First-principles data

Formula; Symmetry; Case; Functional; Result; expt.
V₆AgAu; Pm3̄, No. 200; -; DFT-r2SCAN; "ρ 8.912 g cm⁻³; mean nearest-neighbour distance 2.480 Å; a-axis lattice constant 4.845 Å; average V-site bond length (14 nearest neighbors) 2.815 Å"; -
C₁₈H₁₆S₂; P2₁/c, No. 14; at 4.5 GPa; HSE06+D3(BJ); mean atomic volume 8 Å^3/atom; C18H16S2 (P21/c) at ambient pressure: volume = 10.58 Å³/atom (300 K, diffraction)